When trigonal HfSn2S6 [#162] is calculated with r2SCAN+rVV10, the volume is 23 Å³ per atom.
When tetragonal TiV5Cr2 [#139] is calculated with SevenNet-l3i5 (machine-learned potential), the formation energy is 0.0 eV/atom.
We ran rVV10 on Y2Ni2Ga3 [C2/m] (remark: doubtful: it includes the strain energy of another functional's geometry) and found that its formation energy is -0.6 eV/atom.
We ran PBEsol on trigonal LaLuGeN2O2 [#156] (remark: without LO-TO splitting) and found that its top zone-centre optical mode is 977 cm^-1.
We ran WC on hexagonal Ta2IrAl3 [#194] (under 4 GPa) and found that its mean density of states in a window of roughly ±0.4 eV centred on EF is 0.514 states/eV per atom.
We ran r2SCAN on monoclinic ordered Sr2Mg0.5Zn0.5Sb2 [#8] ((001)-plane biaxial strain: +1.5%) and found that its electron band mass is 0.31 m_e.
When rhombohedral ScInSe3 [#160] (fixed YInSe3 cell) is calculated with PET-OMAD-S+D3(BJ) (machine-learned potential), the GH is 14.76 GPa, the VRH Young's modulus is 36.17 GPa, the C11 is 64.64 GPa, the C12 is 20.83 GPa, the C13 is 8.58 GPa and the C33 is 22.69 GPa.
We ran PBEsol on monoclinic BaV3O8 [#11] (remark: doubtful) and found that its maximum local spin moment is 0.739 μB.
When HgBr2 [Cmc21] (at 1.5 GPa) is calculated with SevenNet-l3i5+D3(BJ) (machine-learned potential) (remark: without LO-TO splitting), the top zone-centre optical mode is 199 cm^-1.
We ran HSE06 on Pb4CdSe3Te2 [R-3m] and found that its ρ_calc is 7.951 g/cm^3, its mean nearest-neighbor separation is 3.067 angstrom, its cell parameter a is 4.391 angstrom, its c is 53.78 angstrom and its average Cd-site bond length (6 nearest neighbors) is 2.931 angstrom.
When monoclinic C18H16S2 [#14] is calculated with r2SCAN+D3(BJ), the volume is 10 Å³ per atom. Experiment gives it a volume of 10.58 Å³/atom (300 K, diffraction).
We ran PBEsol on cubic PuZn2 [#227] and found that its volume is 18 Å³ per atom. In the lab, PuZn2 (Fd-3m) shows a volume of 19.47 Å³/atom (diffraction).
When AlB2-type NbB2 [P6/mmm] is calculated with r2SCAN, the bulk modulus K is 296 GPa.
We ran MS0 on orthorhombic BaAu2SiSe4 [#23] and found that its volume is 28 Å³ per atom.
When tetragonal ordered Cd0.25Hg0.5Zn0.25Te [#82] ((001)-plane biaxial strain: -0.8%) is calculated with SOGGA (remark: doubtful: the gap is so narrow that the bands may be crossed or inverted), the calculated E_gap is 0.1 eV.
When triclinic C10H34N4Na2O22P4 [#2] is calculated with HSE06+D3 (remark: doubtful: the cell isn't fully relaxed), the calculated E_gap is 5.7 eV.
We ran MACE-MPA-0 (machine-learned potential) on monoclinic ordered Sn0.5Si3.5C [#8] ((001)-plane biaxial strain: +1.6%) and found that its energy relative to the unstrained structure is 3.520 meV/atom and its average of the two in-plane principal stresses (tension taken as positive) is 2.015 GPa.
We ran SCAN on C3H6CrN2O6 [P21/m] and found that its calculated E_gap is 1.5 eV.
We ran PET-OMat-S (machine-learned potential) on trigonal Pb3Y2MoO9 [#164] (remark: without LO-TO splitting) and found that its top zone-centre optical mode is 808 cm^-1.
We ran PBEsol on orthorhombic Fe3Co3Pt2 [#69] ((010)-plane biaxial strain: -1.5%) and found that its maximum distance from Fe to its first-shell neighbors is 2.581 angstrom and its ε⊥ (normal to the (010) plane) is 1.757 %.
When monoclinic Zr3Ti2VCu2 [#5] (fixed Zr3Ti2VPd2 cell) is calculated with PBEsol, the net magnetization is 0.1 μB/atom.
We ran HSE06 on In3Ga2Bi5 [P4/mmm] (remark: doubtful) and found that its mean density of states in a window of roughly ±0.2 eV centred on EF is 0.430 states/eV per atom.
When tetragonal ordered Ba0.5Ca0.5PdSi [#99] is calculated with r2SCAN, the formation energy is -0.7 eV/atom.
We ran MS1 on monoclinic Cd3HfSe2Br6 [#14] (remark: doubtful) and found that its electron band mass is 0.88 m_e.
When trigonal ScInPbCl6 [#149] is calculated with MACE-MPA-0 (machine-learned potential), the volume is 34 Å³ per atom.
We ran r2SCAN+rVV10 on monoclinic PtTaF6 [#12] ((100)-plane biaxial strain: -3.6%) and found that its mean density of states in a window of roughly ±0.2 eV centred on EF is 0.492 states/eV per atom.
We ran PET-OMat-S (machine-learned potential) on BaSrTiRuO6 [F-43m] (+4.5% uniaxial strain along [111]) and found that its energy relative to the unstrained structure is 17.48 meV/atom and its σ (uniaxial, tension positive) is 9.739 GPa.
We ran rev-vdW-DF2 on TaSeS [R-3m] and found that its mean density of states in a window of roughly ±0.2 eV centred on EF is 0.547 states/eV per atom.
When pyrite-type SiN2 (uniaxial strain ∥ [001]: -2.4%) is calculated with HSE06, the electron band mass is 0.62 m_e.
We ran mBEEF on rhombohedral Pt2Cu3 [#166] (remark: doubtful: it includes the strain energy of another functional's geometry) and found that its formation energy is -0.1 eV/atom.
When calcio-olivine (Ca2SiO4) is calculated with r2SCAN, the cell parameter a is 11.23 angstrom, the b is 6.764 angstrom, the c is 5.087 angstrom, the ρ_calc is 2.959 g/cm^3 and the mean nearest-neighbor separation is 1.831 angstrom. In the lab, Ca2SiO4 (Pnma) shows a = 11.224, b = 6.778, c = 5.081 Å (diffraction, on the paper's own axes) and a density of 2.97 g/cm³ (γ, 298 K).
We ran r2SCAN on cubic AgHgF3 [#221] and found that its volume is 18 Å³ per atom.